Computed values

formula; space group; case; observed; theory; remark; result
Ca2IrB; No. 160; -; -; vdW-DF; -; DOS near E_F (about ±0.4 eV) 0.595 states/eV per atom
CuMn2Sn2; Pmma; Al substituting for Sn (6-fold site), 12.5% Al; -; r2SCAN; -; "length of lattice vector a 5.372 angstrom; cell parameter along the b axis 4.294 angstrom; lattice parameter c 7.568 angstrom; mean dopant-site bond length (CN = 6) 2.657 angstrom; change in average atomic volume -1.659 %"
M'-type yttrium tantalate; -; -; optical gap 5.1 eV (at an unstated temperature, from absorption and luminescence, on a powder); LDA; -; "computed max. energy gap near E_F 3.959 eV; computed gap between the highest occupied and lowest unoccupied levels 3.959 eV"
chalcopyrite CuGaSe2; I-42d; -; a = 5.6 Å (experimental value quoted from Hahn et al.); r2SCAN; -; "length of lattice vector a 5.610 angstrom; lattice parameter c 11.10 angstrom"
Sc5C; R-3m; (11-20) surface, 6.5 Å film; -; PBEsol; -; E_surf 1.54 J m-2
Co5Ga6; No. 71; -; -; LDA; -; DOS near E_F (about ±0.4 eV) 0.539 states/eV per atom
Ni3GeS4; No. 121; Sb_Ni center (site 1 of 2), on 1 of 12 sublattice sites; -; BEEF-vdW; -; DOS near E_F (about ±0.4 eV) 0.719 states/eV per atom
ZrRuGe; Pnma; -; -; PBEsol; -; V/N 16.5 Å³/atom
KEuPdO3; C2/m; (100) surface, 6.3 Å film; -; PBEsol; -; "average nearest-neighbour interatomic distance 2.203 angstrom; film thickness measured between the outermost atomic centers 4.014 angstrom; minimum distance between any two atoms 1.966 angstrom"
LaZr4Se8; No. 166; W_Zr center (site 2 of 2), on 1 of 16 sublattice sites; -; optPBE-vdW; doubtful: it includes the strain energy of another functional's geometry; substitution energy E_sub 3.89 eV
V4AlSe8; No. 216; -; -; vdW-DF-cx; -; "DOS near E_F (about ±0.4 eV) 0.385 states/eV per atom; near-E_F spin polarization -22.43 %; maximum site-projected spin moment 1.379 μ_B"
TaMoN; No. 129; Fe_Mo center, on 1 of 8 sublattice sites; -; HSE06; doubtful; substitution energy E_sub 0.97 eV
Co4PdNi; No. 38; (0 1 0)-oriented surface, 5.1-Å-thick slab; -; PBEsol; -; "average nearest-neighbour interatomic distance 2.353 angstrom; film thickness measured between the outermost atomic centers 3.992 angstrom; minimum distance between any two atoms 2.293 angstrom"
MgRuIrGe; F-43m; Sn substituting for Mg, 1 in 8; -; TM; doubtful: it includes the strain energy of another functional's geometry; substitution energy E_sub 0.02 eV
KAl2NbO6; No. 15; -; -; PBEsol; -; V/N 14.4 Å³/atom
NaCrSe2; No. 164; neutral Se_i center, simulation box of 36 atoms; -; LDA; -; "M_tot per cell 27 μ_B; maximum site-projected spin moment 2.981 μ_B"
NiCu4Al2; Cm; -; -; HSE06; -; computed energy band gap 0.00 eV
SrAu2SnS4; I222; (100) surface, 16.2 Å film; -; HSE03; -; valence band maximum below the vacuum level 6.05 eV
Y3Sc2InN6; No. 65; (0 1 0)-oriented surface, 7.1-Å-thick slab; -; HSE06; -; E_surf 1.11 J m-2
Zr2VCo3; No. 194; -; -; r2SCAN; -; ΔE_f -0.22 eV/atom
CaPd2Sn; No. 33; (1 0 0)-oriented surface, 11.2-Å-thick slab; -; HSE06; doubtful: it includes the strain energy of another functional's geometry; E_surf 0.99 J m-2
Cu11Al; No. 189; -; -; HSE06; doubtful; DOS near E_F (about ±0.4 eV) 0.190 states/eV per atom
ordered Zr0.5Ti1.5N; No. 38; (0 1 0)-oriented surface, 10.4-Å-thick slab; -; HSE06; doubtful: it includes the strain energy of another functional's geometry; E_surf 2.24 J m-2
Sc3PTe; No. 11; (0 1 0)-oriented surface, 5.8-Å-thick slab; -; HISS+SOC; doubtful: it includes the strain energy of another functional's geometry; E_surf 1.31 J m-2